Compound & Symmetry & System & observed & Functional & Remark & Result \\
\hline
Cu$_{3}$SbS$_{4}$ & I$\bar{4}$3m & lattice parameters set to Na$_{3}$SbS$_{4}$ values & unstrained Cu3SbS4 (famatinite, I-42m): band gap = 0.74 eV (298 K) & DFT-HSE06 & - & calculated band gap 1.24 eV \\
ScHf$_{3}$Al$_{12}$ & P4mm & - & - & DFT-PBEsol & doubtful: it includes the strain energy of another functional's geometry & energy of formation -0.42 eV per atom \\
Pb6S3SeTe2 & C2/m & +1.6% uniaxial strain along [100] & - & DFT-PBE & - & volume 30.4 Å³ per atom \\
lithium magnesium nitride (LiMgN) & Pnma & -3% equibiaxial strain in (100) & unstrained LiMgN (alloy, Fm-3m): band gap = 3.2 eV (photoacoustic spectroscopy) & DFT (LDA) & - & calculated band gap 2.20 eV \\
Ta$_{5}$MoC$_{3}$N$_{3}$ & Imm2 & - & - & DFT-PBE & - & density of states within about 0.4 eV of the Fermi level 0.261 states/eV per atom \\
ordered Sc$_{0.5}$In$_{0.5}$N & R$\bar{3}$m & -2.25% axial strain in the [0001] direction & - & SevenNet-0 (machine-learned potential) & - & energy relative to the unstrained cell 4.574 meV/atom; uniaxial stress, positive in tension -5.246 GPa \\
Sr$_{3}$VMnO$_{8}$ & R3m & - & - & PET-OMat-S (machine-learned potential) & - & bulk modulus 77 GPa \\
Fe$_{4}$Co$_{3}$Pt & Cmmm & +1% axial strain in the [010] direction & - & DFT-PBEsol & - & lattice constant a 6.305 Å; lattice constant b 7.773 Å; lattice constant c 3.818 Å; density 10.57 g/cm³; mean distance to the nearest neighbour 2.441 Å; shortest distance from Fe to its first shell of neighbours 2.385 Å \\
β-Mg2P2O7 & C2/m & -0.8% biaxial strain in the (001) plane & - & DFT-PBEsol & - & mean electron mass 0.46 electron masses \\
hexagonal boron nitride & - & +0.75% equibiaxial strain in (0001) & - & DFT (LDA) & - & energy relative to the unstrained cell 3.313 meV/atom; mean in-plane stress, positive in tension 8.208 GPa \\
CaHfPd$_{4}$P$_{4}$ & C2/m & +2% axial strain in the [010] direction & - & DFT-PBE & - & density of states within about 0.2 eV of the Fermi level 0.329 states/eV per atom; energy relative to the unstrained cell 2.527 meV/atom; uniaxial stress, positive in tension 2.372 GPa \\
ordered K$_{0.5}$Li$_{0.5}$Te & P6$_{3}$/mmc & - & - & DFT-PBEsol & - & volume 34.0 Å³ per atom \\
cadmium tin arsenide (CdSnAs$_{2}$) & P$\bar{4}$m2 & - & CdSnAs2 (I-42d): Young's modulus = 75 GPa, transverse speed of sound = 2.06 km/s & DFT-PBEsol & - & shear modulus (Hill average) 21.64 GPa; Young's modulus (Hill average) 57.40 GPa; energy relative to the I-42d structure 24.64 meV/atom; Poisson's ratio (Hill average) 0.326; longitudinal speed of sound in a polycrystal 3.855 km/s; transverse speed of sound in a polycrystal 1.959 km/s \\
FePS3 & C2/m & +1.5% biaxial strain in the (001) plane & unstrained FePS3 (C2/m): volume = 19.73 Å³/atom (diffraction) & rVV10 & - & volume 20.1 Å³ per atom \\
In$_{4}$P$_{2}$NSb & Pmm2 & - & - & DFT-PBE & - & density of states within about 0.2 eV of the Fermi level 0.221 states/eV per atom \\
NbZr2O6 & P-3m1 & +1.2% biaxial strain in the (0001) plane & - & DFT-r2SCAN & - & volume 10.8 Å³ per atom \\
AlGa$_{2}$As$_{3}$ & P3m1 & - & - & DFT (LDA) & - & transverse speed of sound in a polycrystal 3.036 km/s; elastic Debye temperature 356.7 K \\
CuAu-ordered InGaP2 & P-4m2 & - & - & DFT (LDA) & doubtful: it includes the strain energy of another functional's geometry & energy of formation -0.29 eV per atom \\
In$_{2}$GaBAs$_{4}$ & I$\bar{4}$ & - & - & DFT-PBEsol & - & density 5.661 g/cm³; mean distance to the nearest neighbour 2.281 Å; lattice constant a 5.689 Å; lattice constant c 11.05 Å; mean distance from the B site to its 4 nearest neighbours 2.104 Å \\
ordered CuAl$_{0.5}$Ga$_{0.5}$O$_{2}$ & P$\bar{3}$m1 & - & - & DFT-r2SCAN & - & energy of formation -1.89 eV per atom \\
Pb2SSe & P4/mmm & - & - & DFT-PBEsol & - & lowest optical phonon at the zone centre (negative if imaginary) 30.64 cm⁻¹ \\
Cu2ZnGeTe4 & I-42m & +3% uniaxial strain along [001], other dimensions held & - & PET-OMat-S (machine-learned potential) & - & energy relative to the unstrained cell 4.978 meV/atom; uniaxial stress, positive in tension 1.875 GPa \\
PbSiN$_{2}$ & P3m1 & -0.5% equibiaxial strain in (0001) & - & PBE+rVV10L & doubtful & mean electron mass 0.58 electron masses \\
BaPbCrNbO$_{6}$ & F$\bar{4}$3m & - & - & PET-OMat-S (machine-learned potential) & - & volume 13.4 Å³ per atom \\